[r²SCAN+rVV10] nickel monosilicide(001) surface (Pmmn), film 9.4 angstroms in thickness: theoretical bandgap = 0.00 eV [measured: bulk NiSi (Pnma): band gap = 0 eV (a metal, no gap)]
[HISS] In3GaSe3S (Pmc21): theoretical bandgap = 1.79 eV